DFT results

Within GGA-PBE, ordered In₀.₅Ga₁.₅O₃ (No. 146) is found to have an a of 5.189 Å and a cell parameter along the c axis of 13.88 Å.
In substituting for Ge in Ge2SiN4 (I-42d) (12.5% In) was studied in GGA-PBEsol, where its a equals 6.824 Å, its cell parameter along the c axis equals 6.644 Å, its average distance from the dopant site to its 4 nearest neighbors equals 2.073 Å and its relative variation of the volume per atom equals 3.180 %.
Within PBE+D3(BJ), TiSnS₄ (No. 12) is found to have an a of 12.68 Å, a unit-cell edge length b of 3.523 Å, a cell parameter along the c axis of 6.244 Å and a conventional unit cell angle β of 118.4 °.
The point defect O(N) in Ti₃CN₂ (No. 164) (1 out of 8) was studied in GGA-PBE, where its a equals 3.030 Å, its cell parameter along the c axis equals 7.406 Å, its average distance from the dopant site to its 6 nearest neighbors equals 2.213 Å and its relative variation of the volume per atom equals 0.394 %.
The point defect Ba(Cs) (site 2 of 2) in Cs₂Te₅ (No. 63) (Ba doping level: 12.5%) was studied in GGA-PBEsol, where its a equals 9.328 Å, its unit-cell edge length b equals 11.96 Å, its cell parameter along the c axis equals 9.901 Å, its average distance from the dopant site to its 10 nearest neighbors equals 3.788 Å and its relative variation of the volume per atom equals -2.333 %.
Within r²SCAN, GST (Ge₂Sb₂Te₅) (No. 8) is found to have an a of 13.59 Å, a unit-cell edge length b of 6.083 Å, a cell parameter along the c axis of 9.589 Å, a mass density of 5.958 g/cm^3, an average nearest-neighbor distance of 2.816 Å and a conventional unit cell angle β of 133.8 °. In the lab, Ge2Sb2Te5 (phase not stated) shows a density of 6.15 g/cm³ (approximate).
Within DFT-LDA, the point defect Cd(In) in ε-indium(III) sulfide (Cd doping level: 12.5%) is found to have an a of 6.520 Å, a cell parameter along the c axis of 17.52 Å, an average distance from the dopant site to its 6 nearest neighbors of 2.636 Å and a relative variation of the volume per atom of 0.112 %.
marcasite-type RuSb2 (Pnnm) (under -2.4% of biaxial strain in the (001) plane) was studied in GGA-PBE, where its a equals 5.874 Å, its unit-cell edge length b equals 6.581 Å and its cell parameter along the c axis equals 3.272 Å. Experiment gives RuSb2 (Pnnm) a = 5.951, b = 6.674, c = 3.179 Å (X-ray diffraction, on the paper's own axes).
The point defect S(P) in B3 aluminum phosphide (1 out of 16) was studied in GGA-PBE, where its a equals 5.495 Å, its average distance from the dopant site to its 4 nearest neighbors equals 2.459 Å and its relative variation of the volume per atom equals -0.550 %.
Within rev-vdW-DF2, the point defect Cr(Sn) in SnPtSe₄ (No. 164) (1 out of 4) is found to have an a of 3.815 Å, a cell parameter along the c axis of 10.64 Å, an average distance from the dopant site to its 6 nearest neighbors of 2.541 Å and a relative variation of the volume per atom of -4.034 %.
BaCuNiAs₂ (No. 119) was studied in GGA-PBE, where its a equals 4.202 Å, its cell parameter along the c axis equals 11.73 Å, its mass density equals 6.565 g/cm^3, its average nearest-neighbor distance equals 2.627 Å and its shortest nearest-neighbor distance equals 2.425 Å.
Within GGA-PBEsol, the point defect O(N) in TaMoN₂ (No. 164) (1 out of 18) is found to have an a of 2.864 Å, a cell parameter along the c axis of 5.756 Å, an average distance from the dopant site to its 6 nearest neighbors of 2.234 Å and a relative variation of the volume per atom of 0.122 %.
B₅NP₄ (No. 8) was studied in GGA-PBEsol, where its a equals 10.20 Å, its unit-cell edge length b equals 3.086 Å and its cell parameter along the c axis equals 7.544 Å.
Within GGA-PBEsol, the point defect Ta(Nb) in lithium hexafluoroniobate (LiNbF₆) (No. 148) (1 out of 4) (remark: doubtful) is found to have an a of 5.508 Å and a relative variation of the volume per atom of 0.229 %.
Within GGA-PBEsol, Ta3Nb5N8 (P3m1) is found to have an a of 2.931 Å and a cell parameter along the c axis of 22.91 Å.
The point defect Ti(Mg) in LiMgPtSn (No. 216) (1 out of 8) was studied in r²SCAN, where its a equals 6.423 Å, its average distance from the dopant site to its 8 nearest neighbors equals 2.739 Å and its relative variation of the volume per atom equals -0.450 %.
CuSb₄AlTe₈ (No. 12) was studied in rev-vdW-DF2, where its a equals 26.79 Å, its unit-cell edge length b equals 4.240 Å, its cell parameter along the c axis equals 7.314 Å, its mass density equals 6.418 g/cm^3, its average nearest-neighbor distance equals 2.906 Å and its conventional unit cell angle β equals 95.32 °.
Within r²SCAN, ditungsten boride (W₂B) (No. 140) is found to have an a of 5.564 Å and a cell parameter along the c axis of 4.767 Å. In the lab, it shows a = 5.564 Å (tetragonal).
The point defect Al(Ni) in Fe₂Ni (No. 71) (1 out of 9) was studied in GGA-PBEsol, where its a equals 2.488 Å, its unit-cell edge length b equals 3.455 Å, its cell parameter along the c axis equals 7.740 Å, its average distance from the dopant site to its 12 nearest neighbors equals 2.529 Å and its relative variation of the volume per atom equals 0.311 %.
The point defect Ge(Ga) (next to 1 N and 3 P) in Ga₄Al₂P₅N (No. 5) (Ge doping level: 25%) was studied in r²SCAN, where its a equals 5.370 Å, its unit-cell edge length b equals 15.86 Å, its cell parameter along the c axis equals 5.345 Å and its relative variation of the volume per atom equals 2.909 %.
Within GGA-PBEsol, the point defect Fe(Cu) in lithium cuprate (Li₂CuO₂) (No. 12) (1 out of 5) is found to have an a of 4.693 Å, a unit-cell edge length b of 9.136 Å, a cell parameter along the c axis of 2.876 Å, an average distance from the dopant site to its 4 nearest neighbors of 1.857 Å and a relative variation of the volume per atom of 0.185 %.
V substituting for Zn in Cd2ZnSTe2 (P3m1) (1 in 4) was studied in GGA-PBEsol, where its a equals 4.338 Å, its cell parameter along the c axis equals 10.60 Å, its average distance from the dopant site to its 4 nearest neighbors equals 2.640 Å and its relative variation of the volume per atom equals 0.616 %.
Within GGA-PBE, P substituting for Si (site 4 of 4) in SnGe7Si4 (Cm) (12.5% P) is found to have an a of 14.98 Å, a unit-cell edge length b of 4.101 Å, a cell parameter along the c axis of 9.579 Å, an average distance from the dopant site to its 4 nearest neighbors of 2.450 Å and a relative variation of the volume per atom of 0.067 %.
Zn substituting for Sb in BiSbTe3 (R3m) (1 in 7) was studied in PBE+D3(BJ), where its a equals 4.296 Å, its cell parameter along the c axis equals 30.03 Å, its average distance from the dopant site to its 6 nearest neighbors equals 2.958 Å and its relative variation of the volume per atom equals -1.499 %.